DFT results

HfMnTe4 in No. 164
functional: rev-vdW-DF2
volume: 27.3 Å³ per atom

Cs2Sr2PAs in P4mm
functional: B1WC
volume: 38.7 Å³ per atom

V3Cr4 in No. 148
functional: DFT (r2SCAN)
volume: 12.0 Å³ per atom

Fe5Pt3 in I-4m2, at 1.5 GPa
functional: MEAM (force field)
volume: 12.9 Å³ per atom

Mg3SnSi2O8 in No. 12, ε_biax = -1% in the (100) plane
functional: DFT (r2SCAN)
volume: 11.9 Å³ per atom

2H-niobium disulfide in No. 194, under uniaxial strain of +2% in the [11-20] direction
functional: rev-vdW-DF2
volume: 19.0 Å³ per atom

MnPd9Au2 in No. 123
functional: BEEF-vdW
volume: 16.2 Å³ per atom

TiMoSi2C4 in P3m1
functional: DFT (LDA)
volume: 11.5 Å³ per atom

MoSn4C5 in P3m1
functional: PET-OMat-S (machine-learned potential)
volume: 15.7 Å³ per atom

V3B4 in No. 71, under uniaxial strain of +1.5% in the [001] direction
functional: DFT (PBEsol)
volume: 8.4 Å³ per atom
measured: unstrained V3B4 (Immm): volume 8.52 Å³/atom (diffraction)

C8H6Se2 in No. 14, at p = 4 GPa
functional: DFT (LDA)
volume: 9.5 Å³ per atom

SrGe3Te4 in No. 6
functional: r2SCAN-L
volume: 30.8 Å³ per atom

AgPbSeBr in No. 129
functional: rVV10
volume: 37.6 Å³ per atom

AgCuCl6 in No. 148
functional: GFN1-xTB (tight binding)
volume: 26.0 Å³ per atom

Fr4HgP2 in R-3m
functional: PET-MAD-S 1.6 (machine-learned potential)
volume: 45.1 Å³ per atom

Li8Ga in No. 139
functional: PET-OMat-S (machine-learned potential)
remark: doubtful: it relaxed to a cell whose proportions differ from the given one's by over 8%
volume: 18.0 Å³ per atom